Simulation summary

DFT-HSE06 gives ScZrGe4 (F-43m) (remark: doubtful: the cell is unstable against strain in DFT) an elastic tensor component C11 of 13.71 GPa, an elastic tensor component C12 of 118.9 GPa and an elastic tensor component C44 of -16.30 GPa.
DFT-HSE06 gives ordered Ba0.25Sr0.75AgSb (C2/m) a theoretical minimum direct band gap of 0.691 eV and a hole effective mass (harmonic mean over directions) of 0.096 m_e.
PET-OMAD-S (machine-learned potential) predicts that In2AlGaS4 (P1) has an enthalpy of formation of -0.65 eV atom⁻¹.
DFT-PBEsol gives ZrInAl2 (I-4m2) a frequency of the lowest Γ-point optical mode (negative values denote imaginary frequencies) of 131.8 cm-1, a basal-plane resistivity due to electron-phonon scattering at 300 K of 10.99 μΩ-cm, a ρc (phonon-limited, 300 K) of 11.78 μΩ-cm, an electron-phonon mass enhancement parameter λ of 0.196 and an average distance an electron travels between collisions at 300 K of 15.77 nm.
OFR2 predicts that ZnAlAsTe (R3m) has an enthalpy of formation of -0.48 eV atom⁻¹.
DFT-r2SCAN gives ordered Sn0.5Ge0.1Si0.4 (Imm2) a theoretical VBM–CBM gap of 0.53 eV.
GFN1-xTB (tight binding) predicts that Al3P2As (P3m1) has a K0 of 69 GPa.
DFT-r2SCAN predicts that Mg3SrO4 (Cmmm) has a frequency of the lowest Γ-point optical mode (negative values denote imaginary frequencies) of 132.1 cm-1.
DFT-PBEsol gives YScIn2N4 (C2/m) (biaxially strained by +2.4% in the (001) plane) an E_strain of 12.76 meV atom⁻¹ and a mean biaxial stress (tension positive) of 6.261 GPa.
DFT (LDA) predicts that GaP (P4_2/mnm) has a theoretical minimum direct band gap of 1.232 eV. Experimentally, GaP (F-43m) has a smallest direct gap of 2.88 eV.
DFT-PBEsol gives Co3Al2Ge2 (Immm) (biaxially strained by +1% in the (100) plane) a frequency of the lowest Γ-point optical mode (negative values denote imaginary frequencies) of 103.1 cm-1.
DFT-r2SCAN gives Ga7AlAs7Bi (R3m) an enthalpy of formation of -0.39 eV atom⁻¹.
AM05 gives ordered Na0.25Li0.75Cl (Imm2) a conduction-band effective mass of 0.50 m_e.
PET-OMat-S (machine-learned potential) gives LaScCS (R3m) an enthalpy of formation of -1.14 eV atom⁻¹.
GW (G₀W₀@PBE) gives AgCu2PS4 (I-42m) a theoretical minimum direct band gap of 2.136 eV.
r²SCAN+D3(BJ) gives KLaGe2O6 (Imm2) (remark: doubtful) a mean high-frequency relative permittivity of 4.596 and a directionally averaged long-wavelength refractive index of 2.144.
DFT (LDA) predicts that ordered In0.5Al0.5Sb (Pmm2) has a theoretical VBM–CBM gap of 0.56 eV.
mBEEF predicts that TaNbMoRh (F-43m) has a volume per atom of 15.9 Å3/atom.
PET-OMAD-S (machine-learned potential) gives ordered CdSe0.6Te0.4 (Imm2) an enthalpy of formation of -0.48 eV atom⁻¹.
PET-OMat-S (machine-learned potential) gives c-Zr3N4 (I-43d) an enthalpy of formation of -1.58 eV atom⁻¹.
DFT-HSE06 predicts that ordered Cd0.4Zn0.6Se0.4Te0.6 (R3m) has an enthalpy of formation of -0.67 eV atom⁻¹.
DFT (LDA) predicts that SrCdIn2Sn (I4mm) has a volume per atom of 27.0 Å3/atom.
DFT-PBEsol gives IrSi2 (P-62m) (in the IrGa2 lattice) a DOS within ~0.2 eV of EF of 0.596 states/eV per atom.
r²SCAN+D3(BJ) predicts that η-AuSn4 (Ccce) (+1.6% biaxial strain in the (001) plane) has a volume per atom of 25.4 Å3/atom. Experiment gives unstrained AuSn4 (Aea2) a volume of 24.84 Å³/atom (diffraction).